DFT results

r2SCAN+D3(BJ) gives a 2D slab of TlGaSSe a calculated minimum vertical band gap of 0.871 eV.
LAK predicts that HfSnO<sub>4</sub> [P2<sub>1</sub>2<sub>1</sub>2, #18] has a calculated bandgap of 4.1 eV.
PBE predicts that InAl<sub>5</sub>P<sub>3</sub>As<sub>3</sub> [Cm, #8] has a hole effective mass m<sub>h</sub>* harmonically averaged over directions of 0.260 m₀.
HSE06@PBE predicts that a 2D slab of ordered In<sub>0.5</sub>Ga<sub>0.5</sub>Se (remark: doubtful) has an ionization potential of 6.3 eV.
PET-OMat-S (machine-learned potential) gives Co<sub>3</sub>NiGeSi<sub>3</sub> [R3, #146] (sheared by +2.25% between the [11-20] and [1-100] axes) an E(ε) − E(0) of 1.732 meV atom⁻¹ and a shear component of the stress tensor of 2.169 GPa.
PBE predicts that BaPb<sub>3</sub>Al<sub>2</sub>Bi<sub>2</sub>O<sub>12</sub> [I4mm, #107] has an E<sub>f</sub> of -1.5 eV per atom.
LDA gives ordered Ga<sub>0.5</sub>Al<sub>0.5</sub> [Cmmm, #65] (remark: doubtful: the k-mesh, or the interpolation on it, may be too coarse) a density of states within about 0.2 eV of the Fermi energy of 0.398 states/eV per atom and an average v<sub>F</sub> of 14.63 10⁵ m/s.
In experiments on GaP (phase not stated), the band gap is 2.26 eV (indirect, p-type). optB88-vdW predicts that gallium phosphide [P6<sub>3</sub>/mmc, #194] has a calculated bandgap of 0.5 eV.
Experiment gives CuSe (α, P63/mmc) a formation enthalpy of -39.5 kJ/mol (298 K). PET-OMAD-S (machine-learned potential) gives copper(II) selenide [P4/nmm, #129] (remark: doubtful: it includes the strain energy of another functional's geometry) an E<sub>f</sub> of -0.1 eV per atom.
TPSS gives Ga<sub>3</sub>NPAs [P3m1, #156] a density of states within about 0.2 eV of the Fermi energy of 0.079 states/eV per atom.
Experiment gives unstrained MnSe (P63mc) a volume of 24.70 Å³/atom (diffraction). r2SCAN predicts that manganese selenide [P6<sub>3</sub>/mmc, #194] (+1% axial strain in the [0001] direction) has a cell volume per atom of 20 Å³ per atom.
SevenNet-l3i5 (machine-learned potential) gives ordered PbS<sub>0.5</sub>Se<sub>0.5</sub> [C2/m, #12] a lowest q = 0 optical phonon frequency ν<sub>opt</sub> (minus sign if imaginary) of 18.06 cm⁻¹.
SevenNet-0 (machine-learned potential) predicts that In<sub>8</sub>Te<sub>3</sub>Se<sub>2</sub>S<sub>3</sub> [P4mm, #99] has an E<sub>f</sub> of -0.2 eV per atom.
PBE predicts that copper antimony diselenide [R3m, #160] has a density of states within about 0.2 eV of the Fermi energy of 0.422 states/eV per atom.
HSE06@PBE predicts that K2Se [P63/mmc] (on the lattice of K2S) has a calculated minimum vertical band gap of 3.489 eV.
PET-OMat-S (machine-learned potential) gives Ag3AsSe4 [I-42m] a single-crystal elastic constant C44 of 17.40 GPa.
LDA gives ScLaN2 [P4/mmm, No. 123] a cell volume per atom of 15 Å³ per atom.
PBE predicts that LaNi<sub>2</sub>BiSi [I4mm, #107] has a cell volume per atom of 20 Å³ per atom.
LDA gives Na3LiS4 [P-3m1] (+2.4% biaxial strain in the (0001) plane) (remark: doubtful) a hole effective mass m<sub>h</sub>* harmonically averaged over directions of 1.132 m₀.
LDA predicts that ordered W<sub>0.25</sub>Mo<sub>0.75</sub>S<sub>2</sub> [Pm, #6] has a density of states within about 0.4 eV of the Fermi energy of 0.315 states/eV per atom.
PET-MAD-S 1.6 (machine-learned potential) gives Cd3SSeTe [P3m1, No. 156] a single-crystal elastic constant C44 of 13.38 GPa, a ν<sub>H</sub> of 0.349, a polycrystalline longitudinal sound velocity of 3.523 km s⁻¹, a v<sub>t</sub> (polycrystal) of 1.697 km s⁻¹ and a θ<sub>D</sub>^el of 183.6 K.
LAK gives TiHfCN [P4/mmm, #123] an E<sub>f</sub> of -1.5 eV per atom.
Measurements on IrGa (Pm-3m) find a volume of 13.55 Å³/atom (diffraction). r2SCAN predicts that CsCl-type IrGa [Pm-3m] has a cell volume per atom of 14 Å³ per atom.
PBEsol gives thortveitite-type indium germanate [C2/m, #12] (+1% axial strain in the [010] direction) a distance from In to its farthest first-shell neighbor of 2.211 Å and an avg. transverse strain ε<sub>T</sub> of -0.344 %.
PBEsol gives a 2D slab of lead(II) oxide (under an in-plane biaxial strain of +0.75%) an ionization potential of 4.6 eV.
Experimentally, HfNCl (R-3m) has a = 3.58, c = 27.71 Å (beta (SmSI-type), hexagonal setting, powder XRD). PBE+D3(BJ) predicts that β-hafnium nitride chloride has a cell parameter a of 3.564 Å, a lattice parameter c of 27.56 Å, a density of 7.490 g cm⁻³, a mean nearest-neighbour (NN) spacing of 2.315 Å, a shortest Cl–neighbor distance in the first coordination shell of 2.734 Å and a distance from Cl to its farthest first-shell neighbor of 3.045 Å.
r2SCAN gives silicon carbide [P6<sub>3</sub>/mmc, #194] (remark: doubtful: it includes the strain energy of another functional's geometry) an energy difference ΔE with respect to the R3m phase of 862.3 meV atom⁻¹.
PBEsol predicts that a 2D slab of HfSnS<sub>2</sub>Se<sub>2</sub> has a density of states within about 0.2 eV of the Fermi energy of 0.142 states/eV per atom.
PBEsol gives LuScInN<sub>3</sub> [Imm2, #44] (remark: without LO-TO splitting) a highest-frequency Γ mode without LO–TO splitting of 540 cm⁻¹.
Experiment gives YAlO3 (Pnma) a longitudinal speed of sound of 8.13 km/s (at room temperature, from the elastic moduli and density). Experiment gives YAlO3 (perovskite structure, Pnma) a transverse speed of sound of 4.57 km/s (polycrystal). SevenNet-0+D3(BJ) (machine-learned potential) predicts that cubic perovskite YAlO3 [Pm-3m] has a VRH shear modulus G of 115.0 GPa, a VRH Young's modulus of 290.6 GPa, an energy difference ΔE with respect to the R-3c phase of 87.31 meV atom⁻¹, a ν<sub>H</sub> of 0.263, a polycrystalline longitudinal sound velocity of 8.129 km s⁻¹ and a v<sub>t</sub> (polycrystal) of 4.610 km s⁻¹.
LDA predicts that a 2D slab of GeBiSbS<sub>4</sub> (remark: doubtful) has a WF of 6.3 eV.
PBE predicts that a sheet of NbSeSCl2 (on the lattice of NbSeSBr2) has a calculated minimum vertical band gap of 1.397 eV.